DFT results

Compound; Space group; Case; Method; Remark; Result; experiment
Mg4ZnSe5; Cmc21; temperature: 900, bands: hse06, carriers: holes, doping: 19; derived from AMSET without the carriers' screening of phonons (r2SCAN's bands fitted to HSE06's, with spin-orbit coupling), and from the phonons' Boltzmann equation (r2SCAN+rVV10); -; ZT_max (p-type, T = 900 K, κ_ph scaled from 300 K) 0.121; -
Be₂ZnS₃; No. 43; -; r2SCAN meta-GGA; -; computed band-gap energy 3.5 eV; -
Be₃ZnSe₄; No. 215; temperature: 300; DFT (PBEsol); -; κ_lat,c (300 K, BTE, PBEsol) 29.21 W/(m·K); -
Au₄Cs₃; No. 71; -; r2SCAN meta-GGA; -; "density 7.61 g/cc; decomposition energy (negative if stable) 22 meV atom⁻¹; E_coh per atom 2.57 eV atom⁻¹; Fermi-level density of states 0.17 per eV per atom"; -
Sn₃Yb₉O₂; No. 164; -; r2SCAN meta-GGA; -; atomic volume 24 A^3/atom; -
Nb₄ZnLi₂O₁₂; No. 1; -; Slack's formula on r2SCAN's elastic constants; -; Slack-model lattice thermal conductivity κ_L at room temperature 6.4 W/(m·K); -
Y₂TeS₂; No. 71; -; derived from AMSET without the carriers' screening of phonons (r2SCAN's bands fitted to HSE06's, with spin-orbit coupling), and from the phonons' Boltzmann equation (r2SCAN+rVV10); -; ZT_max (p-type, T = 600 K, κ_ph scaled from 300 K) 0.148; -
Sc₅Te₃; No. 193; -; r2SCAN meta-GGA; -; "density 5.54 g/cc; decomposition energy (negative if stable) 110 meV atom⁻¹; E_coh per atom 4.29 eV atom⁻¹; Fermi-level density of states 0.55 per eV per atom"; -
Sm₂C₃N₆; No. 12; -; optB86b-vdW; -; E_form -0.9 eV atom⁻¹; -
CrNb₄Si₃; No. 140; -; r2SCAN meta-GGA; -; "current spin polarization P (majority minus minority) 0.00 %; lowest Drude plasma frequency in any crystal direction 1.86 eV; maximum plasma frequency over all directions 1.98 eV; ρ_0λ 33.6 10⁻¹⁶ Ω m²; ρλ along the best axis 33.2 10⁻¹⁶ Ω m²; highest ρλ among the transport axes 34.5 10⁻¹⁶ Ω m²"; -
Co₃Cu₃Te₂O₁₂; No. 148; -; r2SCAN+U; -; "computed Kane energy at the minimum direct band gap 0.00 eV; computed absorption onset relative to the band gap 0.23 eV; birefringence value (Δn) at λ = 589 nm 0.182; refractive index n (λ = 589 nm) 2.38"; -
AgZnInTe3; I-42d; -; HSE06 hybrid DFT; -; "computed direct band gap 1.23 eV; density 5.73 g/cc; decomposition energy (negative if stable) 10 meV atom⁻¹"; -
ramsdellite TiO₂; No. 62; -; r2SCAN+rVV10; -; atomic volume 11 A^3/atom; volume 11.43 Å³/atom (diffraction)
SnGe2Si; I-42d; -; HSE06 hybrid DFT; -; "computed direct band gap 1.05 eV; density 4.92 g/cc; decomposition energy (negative if stable) 43 meV atom⁻¹"; -
SiTeSe; No. 14; -; r2SCAN+D4; -; computed band-gap energy 2.0 eV; -
Ni4SnSb12; Im-3; -; r2SCAN meta-GGA; -; E_form -0.1 eV atom⁻¹; -
(111) K₂N₂Cl surface; No. 12; -; r2SCAN+rVV10; -; E_vac − E_F 1.7 eV; -
(110) orthorhombic ZnSiN₂ surface; -; -; r2SCAN+rVV10; may be polar; surface formation energy 2.6 J/m²; -
NiCaAs₂O₇; No. 14; -; HSE06 hybrid DFT; without scattering by spins; "κ_ph(300 K) along a from HSE06 Boltzmann transport calculations 2.28 W/(m·K); HSE06 phonon thermal conductivity in the b direction at room temperature from Boltzmann transport theory 1.92 W/(m·K); HSE06 κ_ph(300 K) along the crystallographic c axis from the Peierls–Boltzmann equation 2.06 W/(m·K); average isotopically pure lattice thermal conductivity at room temperature (BTE, HSE06) 2.02 W/(m·K); HSE06 BTE lattice thermal conductivity κ_L in the best-conducting direction at room temperature 2.37 W/(m·K)"; -
(101) WHoC₂ surface; No. 62; -; r2SCAN meta-GGA; -; E_vac − E_F 2.7 eV; -
Ba₂GeAs₂; No. 14; -; r2SCAN+rVV10; -; "κ_lat along the a axis at room temperature from the phonon Boltzmann equation in r2SCAN 1.68 W/(m·K); component of the lattice thermal conductivity tensor along b at room temperature (DFT-r2SCAN, BTE) 1.79 W/(m·K); lattice contribution to the c-axis thermal conductivity at room temperature from Boltzmann transport theory at the r2SCAN level 1.78 W/(m·K); Λ_50 at room temperature (phonon BTE, r2SCAN) 29.8 nm; direction-averaged phonon thermal conductivity of the isotopically pure crystal at room temperature from the Boltzmann transport equation with r2SCAN 1.78 W/(m·K); four-phonon contribution to the total scattering rate of heat-carrying phonons at room temperature (BTE, r2SCAN) 5.2 %"; -
MnSr₃N₃; No. 176; -; r2SCAN meta-GGA; -; atomic volume 19 A^3/atom; -
(100) Os₂Zr₄N surface; No. 227; -; r2SCAN meta-GGA; -; surface formation energy 2.3 J/m²; -
AlN; -; -; r2SCAN meta-GGA; -; computed Kane energy at the minimum direct band gap 4.71 eV; -
(100) Cu₂NaPSe₄ surface; No. 121; -; r2SCAN meta-GGA; perhaps lowered by a distortion; surface formation energy 0.3 J/m²; -
Ca2SnO4; Pbam; -; HSE06 with spin-orbit coupling, on the junction's k-mesh; -; computed band gap of the junction material with spin-orbit coupling 4.50 eV; -
Ga₂Sr₃O₆; No. 139; -; r2SCAN meta-GGA; without LO-TO splitting; highest phonon wavenumber at q = 0 (without LO–TO splitting) 648 cm^-1; -
B20 RuGe; -; -; r2SCAN meta-GGA; -; clamped-ion permittivity ε_∞ computed with the r2SCAN functional 42.21; -
Cs₂Sb₃Te₆; No. 12; -; r2SCAN+rVV10; -; E_form -0.4 eV atom⁻¹; -
Pd₄CaTe₂; No. 136; compare: mixture; DFT (PBEsol); -; "PBEsol equilibrium volume 19.20 A^3/atom; PBEsol formation enthalpy ΔH_f at 0 K -0.651 eV atom⁻¹"; -
TaPt; Pmma; -; r2SCAN meta-GGA; -; "r.m.s. velocity on the Fermi surface 5.96 10⁵ m/s; a-axis plasma energy ħω_p 4.17 eV; b-axis plasma energy ħω_p 6.71 eV; ω_p (E ∥ c) 3.66 eV"; -
TiSnO4; Cmmm; -; HSE06 hybrid DFT; -; E_form -2.4 eV atom⁻¹; -